Simulation summary

Formula  Symmetry  Case  lab value  Functional  Computed band gap [eV]
Pb₂SnS₃  -  thin film exposing the (100) face, parent-cubic {110} orientation, thickness of about 8 Å, with replacement of the outermost lead by cadmium  -  vdW-DF-cx  0.87
Hf2CN4  P-3m1  (11-20) surface, 8.8 Å film  -  HSE06  2.94
(0 0 1)-oriented LaPtGe₂ surface  No. 63  6.6-Å-thick slab  -  HSE06  0.00
Cu₄CdHgSi₂O₈  No. 6  -  -  SG4  0.00
Al₂In₂AsSb₃  No. 5  -  -  LDA  0.20
(0 0 1)-oriented Nb₆Mo₅Ru surface  No. 71  20.3-Å-thick slab  -  PBEsol  0.00
(0 1 0)-oriented IrPTe surface  No. 31  14.7-Å-thick slab  -  PBEsol  0.00
(1 1 0)-oriented vacancy-ordered double perovskite rubidium hexabromopalladate surface  No. 225  3.6-Å-thick slab  -  PBEsol  1.15
ordered GaTe₀.₅Se₀.₅  No. 62  -  GaTe0.5Se0.5 (alloy, monoclinic, C2/m): band gap 1.8 eV (nanostructure, photoluminescence)  HSE06+D3  1.39
ZrTiO4  P2/c  (010) surface, 10.2 Å film  bulk ZrTiO4 (alloy, Pbcn): band gap 3.65 eV (diffuse reflectance at room temperature)  LAK  3.75
AuCoS2  P63/mmc  (11-20) surface, 8.3 Å film  -  r2SCAN+rVV10  0.17
(1 0 0)-oriented indium phosphide surface  No. 136  10.8-Å-thick slab  InP (phase not stated): band gap 1.35 eV (direct, unstrained)  OFR2  1.22